Calculations on AgNCO (P2_1/m, monoclinic) (ε_[100] = -1.5%, uniaxial) with r²SCAN+D3(BJ) yield an atomic volume of 14.1 Å³/atom. In experiments on unstrained AgNCO (P21/m), the volume is 14.89 Å³/atom (diffraction).
Calculations on Zn6GeO8 (Fm-3m, cubic) with MACE-MPA-0 (machine-learned potential) yield an atomic volume of 10.8 Å³/atom.
Calculations on RbY2TlSe4 (P-6m2, hexagonal) with r²SCAN yield an atomic volume of 29.9 Å³/atom.
Calculations on Cu7Si (Fm-3m, cubic) (ε_[110] = -0.5%, uniaxial) with r²SCAN yield an atomic volume of 11.5 Å³/atom.
With vdW-DF, we obtain for Ag2CO3 (P21/m) an atomic volume of 13.9 Å³/atom. Measurements on it find a volume of 12.57 Å³/atom (diffraction).
With PBEsol, we obtain for Mg6AlGe (P4/mmm, tetragonal) an atomic volume of 20.2 Å³/atom.
With r²SCAN, we obtain for Sr2Bi2O2Te3 (C2/m, monoclinic) an atomic volume of 28.6 Å³/atom.
Calculations on ordered ZnS0.8Te0.2 (R3m, rhombohedral) (1.5 GPa) with Stillinger-Weber (force field) yield an atomic volume of 21.5 Å³/atom.
With PET-OMat-S+D3(BJ) (machine-learned potential), we obtain for α-nitrogen(IV) oxide an atomic volume of 13.9 Å³/atom. As measured, it has a volume of 12.94 Å³/atom (100 K, diffraction).
Calculations on ordered BeS0.5Te0.5 (I-42d, tetragonal) ((001)-plane biaxial strain: +2.4%) with PBEsol yield an atomic volume of 18.2 Å³/atom.
With PET-OMat-S (machine-learned potential), we obtain for Mg2SeTe (R3m) (-2.4% biaxial strain in the (0001) plane) an atomic volume of 29.7 Å³/atom.
With r²SCAN, we obtain for La3Y2Si2O12 (C2/m, monoclinic) an atomic volume of 13.4 Å³/atom.
Calculations on Ba3Ta2O8 (R-3m) with SevenNet-0 (machine-learned potential) yield an atomic volume of 18.2 Å³/atom.
Calculations on NbH (Cccm) with LDA yield an atomic volume of 10.0 Å³/atom.
Calculations on SrRhZn (Imma, orthorhombic) with PET-OMat-S (machine-learned potential) yield an atomic volume of 20.4 Å³/atom.
With PET-OMat-S (machine-learned potential), we obtain for Sc2RuZn2 (I4/mmm, tetragonal) an atomic volume of 17.2 Å³/atom.